Simulation summary

[BEEF-vdW] Ni3Te2 (Cmcm): formation energy = -0.10 eV/atom
[HSE] Fe2NiAlC (P4/mmm): density of states within about 0.2 eV of the Fermi level = 0.306 states/eV per atom, spin polarisation near the Fermi level = -52.76 %, largest spin moment on one atom = 2.648 μB
[GGA-PBEsol] NaAuSe (No. 194): bulk modulus = 42 GPa
[GGA-PBEsol] inverse spinel magnesium orthotitanate (No. 74): longest distance from Ti to its first shell of neighbours = 1.999 Å
[AM05] Ta₂Re (No. 139): density of states within about 0.2 eV of the Fermi level = 0.353 states/eV per atom, mean Fermi velocity = 7.487 10⁵ m/s
[MS2] Ba₂Bi₂O₇ (No. 12): median energy of the optical transitions = 5.880 eV
[r²SCAN] TiMoGe (No. 62), +1% axial strain in the [010] direction: longest distance from Ge to its first shell of neighbours = 2.822 Å, mean transverse strain = -0.315 %
[GGA-PBEsol] Au₃Bi (No. 59): volume = 20.3 Å³/atom
[GFN1-xTB (tight binding)] TaW₇ (No. 65): volume = 16.6 Å³/atom
[r²SCAN] Ag₁₂NiIn₃ (No. 123), +1.2% axial strain in the [001] direction: mean transverse strain = -0.511 %
[r²SCAN+D4] CdI2-type silicon disulfide: formation energy = -0.71 eV/atom [measured: SiS2 (Ibam): formation enthalpy = -0.88 eV/atom (298 K, thermochemical tables)]
[r²SCAN] Cu₂Al₅ (No. 139), biaxially strained by -2.25% in the (100) plane: lattice constant c = 25.44 Å, density = 4.369 g/cm³, mean distance to the nearest neighbour = 2.610 Å, shortest distance from Cu to its first shell of neighbours = 2.519 Å, longest distance from Cu to its first shell of neighbours = 2.874 Å, strain normal to the (100) plane = 3.141 %